First-principles data

With r2SCAN+rVV10, we obtain for La$_{7}$P$_{5}$S (Cmcm, No. 63) a total magnetic moment per atom of 0.0 μ_B/atom.

Calculations on La3PdGe3 (Imm2) with DFT (r2SCAN) yield a total magnetic moment per atom of 0.0 μ_B/atom.

With r2SCAN+U, we obtain for MgCoFeO4 (P4122) a total magnetic moment per atom of 0.0 μ_B/atom.

With r2SCAN+U+rVV10, we obtain for ZnMn$_{3}$O$_{10}$ (P$\bar{1}$, No. 2) a total magnetic moment per atom of 0.0 μ_B/atom.

Calculations on BaCa$_{2}$LaNi (P4/mmm, No. 123) with DFT (r2SCAN) yield a total magnetic moment per atom of 0.0 μ_B/atom.

With r2SCAN+rVV10, we obtain for RbTlOsCl$_{6}$ (C2, No. 5) a total magnetic moment per atom of 0.0 μ_B/atom.

With r2SCAN0, we obtain for delafossite CuFeO$_{2}$ (remark: in its own antiferromagnetic order) a total magnetic moment per atom of 0.0 μ_B/atom. Experimentally, it has a saturation moment per atom of 1.25 μB (delafossite, rhombohedral, powder, in a saturating field, 8 K, pulsed-field magnetization).

With DFT (r2SCAN), we obtain for Ti$_{3}$Te$_{4}$ (C2/m, No. 12) a total magnetic moment per atom of 0.6 μ_B/atom.